Computed values

Experimentally, ZrI2 (P21/m) has a volume of 31.61 Å³/atom (diffraction). When alpha-ZrI2 is calculated with PET-MAD-S 1.6+D3(BJ) (machine-learned potential), the atomic volume is 32 Å³ per atom.

When the (100) surface of VW3N4 (space group Imm2) (5.7 Å film) is calculated with HSE (remark: doubtful: it includes the strain energy of another functional's geometry), the specific surface energy is 2.2 J m-2.